DFT results

Task: estimate the r2SCAN result for intermetallic Pd3Pt2Ni3 in No. 160 (without spin polarization).
Answer: volume per atom 13.5 Å³ per atom

Q: What does OFR2 give for intermetallic IrSn2 in No. 225?
A: The volume per atom is 21.3 Å³ per atom.
Experimentally, IrSn2 (Fm-3m) has a volume of 21.22 Å³/atom (diffraction).